DFT results

Experimentally, Pt (Fm-3m) has a volume of 15.08 Å³/atom (diffraction). Calculations on Pt (Fm-3m, no. 225) with GGA-PBEsol yield an atomic volume of 15.1 Å3/atom.
With GGA-PBEsol, we obtain for MgPdTe4 (P2_1/c, no. 14) (+1% (010) biaxial strain) an atomic volume of 26.6 Å3/atom.
Calculations on ZrW2Mo (P2/m) (at 10 GPa) with MACE-MPA-0 (machine-learned potential) yield an atomic volume of 16.6 Å3/atom.
Calculations on W2Ag (Fmmm, no. 69) with EAM (force field) yield an atomic volume of 16.8 Å3/atom.